Simulation summary

DFT (PBEsol) predicts that O6OsSr2Zr in P4/mmm, #123 has a density of 7.065 g/cm³, a mean distance to the nearest neighbour of 2.160 Å, a lattice constant a of 4.004 Å, a lattice constant c of 8.102 Å and a mean distance from the Os site to its 6 nearest neighbours of 1.997 Å. r2SCAN meta-GGA gives Zr5Te4 in I4/m a density of 7.011 g/cm³, a mean distance to the nearest neighbour of 2.953 Å, a lattice constant a of 10.86 Å, a lattice constant c of 3.882 Å and a mean distance from the Zr site to its first shell of neighbours of 3.051 Å. Measurements on it find a = 10.766, c = 3.842 Å (293 K, diffraction). DFT (PBEsol) gives Li2ZnTiH8 in P-1 (at 5 GPa) a density of 2.719 g/cm³, a mean distance to the nearest neighbour of 1.758 Å, a shortest distance from Li to its first shell of neighbours of 1.795 Å, a longest distance from Li to its first shell of neighbours of 2.111 Å and a change in volume of -15.91 %. DFT-LDA predicts that C2CuZn7 in P4/mmm, #123 has a density of 7.004 g/cm³, a mean distance to the nearest neighbour of 2.148 Å, a lattice constant a of 5.765 Å, a lattice constant c of 3.890 Å and a mean distance from the Zn site to its first shell of neighbours of 2.598 Å. DFT (PBEsol) gives AsGa3NP in P3m1, #156 a density of 5.089 g/cm³, a mean distance to the nearest neighbour of 2.171 Å, a lattice constant a of 3.687 Å, a lattice constant c of 9.118 Å and a mean distance from the Ga site to its first shell of neighbours of 2.241 Å. rev-vdW-DF2 gives PtSe2Te4W2 in P3m1, #156 a density of 9.230 g/cm³, a mean distance to the nearest neighbour of 2.655 Å, a lattice constant a of 3.553 Å, a lattice constant c of 20.26 Å and a mean distance from the W site to its 6 nearest neighbours of 2.671 Å. DFT (PBEsol) gives NiRu2 in I4/mmm a density of 11.56 g/cm³, a mean distance to the nearest neighbour of 2.590 Å, a lattice constant a of 2.634 Å, a lattice constant c of 10.80 Å and a mean distance from the Ru site to its 12 nearest neighbours of 2.605 Å. DFT (PBE) gives As3GaIn2 in P3m1, #156 a density of 5.234 g/cm³, a mean distance to the nearest neighbour of 2.584 Å, a lattice constant a of 4.278 Å, a lattice constant c of 10.49 Å and a mean distance from the As site to its 4 nearest neighbours of 2.622 Å.